Compound, Space group, experiment, Functional, Computed band gap [eV]
cubic BaSnO3, "Pm-3m, No. 221", "band gap = 3.15 eV (powder, diffuse reflectance)", HSE06, 2.49
In2S3, "Cc, No. 9", "In2S3 (β, I41/amd): band gap = 2.1 eV (indirect)", GW (G0W0@r²SCAN), 2.53
MgZn3S4, "P-43m, No. 215", "Zn0.75Mg0.25S (alloy, P63mc): band gap = 3.95 eV (film, 300 K, optical transmission)", HSEsol, 3.50
Na6TeO6, "P2_1/c, No. 14", -, HSE06, 4.13